Calculations on a two-dimensional crystal of monoclinic ordered W0.5Mo0.5S0.5Se1.5 in Cm (2-layer stack) with optB88-vdW yield a hole mass (harmonic mean over directions) of 1.310 m_e.
Calculations on monoclinic ordered Ga0.75Al0.25P0.5As0.5 in Cm with DFT (PBEsol) yield a lattice constant a of 13.02 Å, a lattice constant b of 3.928 Å, a lattice constant c of 6.802 Å, a density of 4.344 g/cm³, a mean distance to the nearest neighbour of 2.382 Å and a β of the conventional cell of 100.0 °.
With PET-OMat-S (machine-learned potential), we obtain for a neutral N vacancy (site 4 of 6) in ScInN2 in P3m1 (36-atom cell, from the pure elements) a formation energy of 3.74 eV.
Calculations on a substitutional Ni impurity at the Li site in hexagonal intermetallic LiPt2Sn in P6_3/mmc (1-in-8 replacement) with DFT (PBEsol) yield a density of states within about 0.4 eV of the Fermi level of 0.506 states/eV per atom.
Calculations on As substituting for Se (site 1 of 2) in Pt2SSe2Te in Pm (1 in 8) with DFT (PBE) (remark: doubtful: it includes the strain energy of another functional's geometry) yield a substitution energy of 0.26 eV.
Calculations on the neutral Si self-interstitial in orthorhombic Ba1 N8 O1 Si6 in Imm2 (supercell size: 32 atoms) with HSE06@PBE yield a calculated widest gap near the Fermi level of 1.916 eV and a calculated gap between filled and empty levels of 1.916 eV.
With DFT (PBE), we obtain for the (001) surface of B20 RuGe in P213 (7.3 Å film) a mean distance to the nearest neighbour of 2.485 Å, a distance between the film's outermost nuclei of 5.791 Å and a shortest distance between two atoms of 2.473 Å.
Calculations on a thin (100)-oriented layer of TaTiSi2 (tantalum titanium silicide) (ca. 10 Å thick, in the ordered crystal's own setting) with PBE+rVV10L yield a density of states within about 0.2 eV of the Fermi level of 0.627 states/eV per atom.
Calculations on tetragonal Mn2As in P4/nmm with SevenNet-l3i5 (machine-learned potential) yield a volume of 13.8 Å³/atom. As measured, Mn2As (P4/nmm) has a volume of 14.86 Å³/atom (diffraction).
With HSE06@PBE, we obtain for the neutral O vacancy (next to 2 Al, 1 Ga and 1 Mg) in orthorhombic MgGaAlO4 (magnesium gallium aluminum oxide) in Imma (supercell size: 28 atoms) a calculated widest gap near the Fermi level of 3.288 eV and a calculated gap between filled and empty levels of 3.288 eV.
Calculations on a substitutional Ga impurity at the Si site (site 1 of 3) in orthorhombic barium silicide (1-in-16 replacement) with DFT (PBE) yield a lattice constant a of 9.036 Å, a lattice constant b of 6.798 Å, a lattice constant c of 11.56 Å, a mean distance from the doped site to its 3 nearest neighbours of 2.606 Å and a change in volume per atom of 0.136 %.
Calculations on rhombohedral ordered Mg0.75Zn0.25Se in R-3m with PBE+D3(BJ) (remark: doubtful: it includes the strain energy of another functional's geometry) yield a formation energy of -1.11 eV/atom.
With DFT (PBE), we obtain for the (11-20) facet of WC-type molybdenum mononitride (thickness t = 5.7 Å) a mean distance to the nearest neighbour of 2.089 Å, a distance between the film's outermost nuclei of 4.154 Å and a shortest distance between two atoms of 2.057 Å.
Calculations on tetragonal HfTaNb2C4 (hafnium tantalum niobium carbide) in P4mm with r2SCAN meta-GGA yield a lattice constant a of 3.194 Å and a lattice constant c of 9.018 Å.
Calculations on a two-dimensional crystal of trigonal ordered GaTe0.5Se0.5 in P-3m1 (3-layer stack) with PBE+D3(BJ) yield a calculated smallest direct gap of 0.889 eV. Measurements on GaTe0.5Se0.5 (alloy, monoclinic, C2/m) find a band gap of 1.8 eV (nanostructure, photoluminescence).
With r2SCAN meta-GGA, we obtain for monoclinic Al3 N1 P2 in Pm a density of 2.639 g/cm³, a mean distance to the nearest neighbour of 2.091 Å, a lattice constant a of 6.239 Å, a lattice constant b of 3.600 Å, a lattice constant c of 8.794 Å and a β of the conventional cell of 91.18 °.
With PET-OMat-S (machine-learned potential), we obtain for tetragonal ordered Hf0.5Zr0.5Al3 in I4mm a formation energy of -0.43 eV/atom.
Calculations on a substitutional La impurity at the Ba site in cubic Ba2NbRuO6 (barium niobium ruthenium oxide) in Fm-3m (1-in-8 replacement) with DFT (PBE) yield a net spin moment of the cell of 2.994 μB and a largest spin moment on one atom of 0.463 μB.
With DFT (PBEsol), we obtain for the (110) facet of orthorhombic intermetallic Fe2Ni in Cmme (thickness t = 5.8 Å) a magnetic moment of 2.02 μB/atom.
With DFT-LDA, we obtain for the (11-20) facet of hexagonal Br1 Co2 P1 in P-6m2 (thickness t = 4.8 Å) a magnetic moment of 0.31 μB/atom.
With DFT (PBE), we obtain for Ca6As3BrCl2 in P31m an energy of mixing from Ca2AsCl and Ca2AsBr in the P3m1 structure of 1.894 meV/atom.
Calculations on monoclinic ordered MoSe0.5S1.5 in Cm with PBE+D3(BJ) yield a volume of 17.9 Å³/atom.
With PET-OMat-S+D3(BJ) (machine-learned potential), we obtain for the (001) surface of KSbSe2 in P2/c (12.5 Å film) a surface energy of 0.28 J/m2.
With DFT (PBE), we obtain for the neutral Se vacancy in tetragonal ordered ZnS0.5Se0.5 in P-4m2 (32-atom supercell at -1% (001) epitaxial strain) a mean outward shift of the defect site's first shell of neighbours of -0.149 Å and a largest shift of a host atom of 0.696 Å.
With revTPSS, we obtain for rhombohedral dirhodium trioxide (Rh2O3) in R-3c a calculated band gap of 0.74 eV. When it is measured, the optical gap is 1.22 eV (corundum, 298 K, indirect, reflectance).
Calculations on NaYZnN2 in I4mm with PET-OMAD-S (machine-learned potential) yield a volume of 14.9 Å³/atom.
With DFT (PBEsol), we obtain for a neutral Zr vacancy in anatase-type ZrO2 in I41/amd (30-atom cell) a mean outward shift of the defect site's first shell of neighbours of 0.208 Å and a largest shift of a host atom of 0.362 Å.
Calculations on AgTe2Se in I4/mmm with r2SCAN meta-GGA (remark: doubtful: it includes the strain energy of another functional's geometry) yield a formation energy of -0.04 eV/atom.
Calculations on the (010) facet of orthorhombic TaFeP (tantalum iron phosphide) in Pnma (thickness t = 5.3 Å) with DFT-LDA (remark: doubtful) yield a density of states within about 0.2 eV of the Fermi level of 0.905 states/eV per atom.
With DFT (PBEsol), we obtain for rhombohedral C1 Ge1 Si2 in R3m a volume of 15.7 Å³/atom.
With DFT (PBE), we obtain for the (100) surface of Pt2InAs in Pmn21 (3.7 Å film) (remark: doubtful: it includes the strain energy of another functional's geometry) a surface energy of 0.66 J/m2.
With DFT-LDA, we obtain for triclinic As2 B1 Cs1 O8 Zn1 in P-1 an electron effective mass of 0.51 m_e.